First-principles data

1. zinc-blende InP in F-43m, under an applied pressure of 4 GPa: DFT (PBEsol) hole eff. mass (directional harmonic avg.) 0.146 m_0, G_Hill 31.70 GPa, Young's modulus E in the Hill approximation 84.59 GPa, elastic constant C11 111.3 GPa, elastic constant C12 71.87 GPa; vs measured: InP (F-43m) at ambient pressure: hole mass = 0.64 m_e (density-of-states), shear modulus = 34.3 GPa (isotropic average of measured elastic constants), Young's modulus = 86 GPa, C11 = 102.2 GPa (single crystal, 298 K); InP (cubic ZnS structure, F-43m) at ambient pressure: C12 = 57.6 GPa
2. NaTl-type NaIn, +2.4% biaxial strain parallel to (001), zero out-of-plane strain: r2SCAN meta-GGA (remark: doubtful) electrical resistivity at 300 K 28 μΩ·cm
3. TaW2 in I4/mmm: r2SCAN meta-GGA formation energy -0.1 eV atom⁻¹
4. AlB2-type TiB2 in P6/mmm, under an applied pressure of 5 GPa: PET-OMAD-S (machine-learned potential) volume 8 Å³ per atom; vs measured: TiB2 (P6/mmm) at ambient pressure: volume = 8.59 Å³/atom (diffraction)
5. rock-salt ScAs, under an applied pressure of 15 GPa: DFT (PBEsol) volume 18 Å³ per atom; vs measured: ScAs (Fm-3m) at ambient pressure: volume = 20.39 Å³/atom (diffraction)
6. SrFI in P4/nmm, constrained to the BaFI lattice: HSE06 hybrid DFT theoretical band-gap energy 5.2 eV
7. GaAlSb2 in P-4m2, -1.2% biaxial strain in the (001) plane: PBE+D3 electron effective mass 0.12 m_0
8. rock-salt TiN in Fm-3m, under an applied pressure of 10 GPa: vdW-DF-cx volume 9 Å³ per atom; vs measured: TiN (Fm-3m) at ambient pressure: volume = 9.51 Å³/atom (diffraction)
9. TlBiTe2 in R-3m: DFT (PBEsol) elastic constant C33 43.44 GPa, elastic constant C44 33.02 GPa, Poisson's ratio (Voigt–Reuss–Hill average) 0.251, longitudinal acoustic velocity (polycrystalline average) 2.767 km/s, polycrystalline transverse sound velocity 1.597 km/s, Debye characteristic temperature from elastic data 163.3 K
10. rock-salt MgS in Fm-3m: PBEsol+D3 volume 17 Å³ per atom; vs measured: volume = 17.61 Å³/atom (diffraction)
11. α-Sn in Fd-3m, under biaxial strain of -0.5% in the (001) plane: DFT (PBEsol) volume 35 Å³ per atom; vs measured: unstrained Sn (Fd-3m): volume = 34.19 Å³/atom (diffraction)
12. C15 SrIr2: PET-OMAD-S (machine-learned potential) bulk modulus 157 GPa; vs measured: bulk modulus = 148.7 GPa (cubic Laves phase C15 (MgCu2 type))
13. B2 YZn, uniaxial strain ε = -3% along [001]: DFT-LDA density of states N(E) averaged over approximately EF ± 0.2 eV 1.141 states/eV per atom, avg. Fermi velocity vF 2.798 10⁵ m/s, strain energy 3.413 meV per atom, uniaxial tensile stress (negative in compression) -1.752 GPa
14. HfZrCN in P3m1: r2SCAN meta-GGA density of states N(E) averaged over approximately EF ± 0.2 eV 0.287 states/eV per atom, avg. Fermi velocity vF 5.539 10⁵ m/s, G_Hill 151.6 GPa, Young's modulus E in the Hill approximation 377.0 GPa, elastic constant C11 479.4 GPa, elastic constant C12 155.4 GPa
15. KAs4O6Br in P6/mmm: r2SCAN meta-GGA ρ_calc 3.941 g cm⁻³, mean nearest-neighbor separation 2.065 Å, cell length a 5.272 Å, c 9.009 Å, mean Br-site bond distance (CN = 24) 3.729 Å; vs measured: a = 5.257, c = 8.955 Å (diffraction)
16. SiC in P3m1, at 5 GPa: DFT (PBEsol) min. optical phonon freq. at Γ (imag. as negative) 163.3 cm-1, mean phonon thermal conductivity κph at a temperature of 300 K 464.1 W m⁻¹ K⁻¹, κph(300 K) perpendicular to the c axis 499.0 W m⁻¹ K⁻¹, lattice thermal conductivity κL along c at room temperature 394.2 W m⁻¹ K⁻¹, mean phonon thermal conductivity κph at room temperature, excluding phonon-isotope scattering 530.5 W m⁻¹ K⁻¹; vs measured: SiC (4H, P63mc) at ambient pressure: thermal conductivity = 345 W/(m K) (single crystal, along c, 300 K, semi-insulating); SiC (6H, P63mc): thermal conductivity = 4.9 W/(cm K) (single crystal, in the basal plane, 300 K, n-type, N impurity 1e17 per cm3, longitudinal heat flow); SiC (6H, P63mc) at ambient pressure: thermal conductivity = 5 W/(cm K)
17. NaAgCl2 in P4/mmm: DFT (PBEsol) bulk modulus 41 GPa
18. calcite (CaCO3), uniaxial strain ε = -1.5% along [0001]: DFT-LDA electron effective mass 1.63 m_0
19. InAl2P2N in P3m1: DFT (PBEsol) volume 19 Å³ per atom
20. TaMo2N3 in P-62m: DFT (PBEsol) volume 10 Å³ per atom
21. BaSr2Al3Si3H3 in R3: DFT-LDA hole eff. mass (directional harmonic avg.) 0.535 m_0, G_Hill 44.30 GPa, Young's modulus E in the Hill approximation 105.7 GPa, Γ-point frequency of the computational cell's topmost phonon branch 1212 cm-1, ΔE_mix vs. P3m1 SrAlSiH and P3m1 BaAlSiH 2.855 meV per atom, Poisson's ratio (Voigt–Reuss–Hill average) 0.194
22. KBa in Pm-3m: r2SCAN+D4 (remark: doubtful: it includes the strain energy of another functional's geometry) ΔE_mix vs. Im-3m K and Im-3m Ba 157.6 meV per atom
23. vacancy-ordered double perovskite Cs2SnCl6, under an applied pressure of 4.5 GPa: GLLB-SC (remark: doubtful) hole eff. mass (directional harmonic avg.) 1.262 m_0
24. Ca3Ga3SnGe2H3 in R3: PET-OMAD-S (machine-learned potential) polycrystalline transverse sound velocity 2.572 km/s, Debye characteristic temperature from elastic data 325.6 K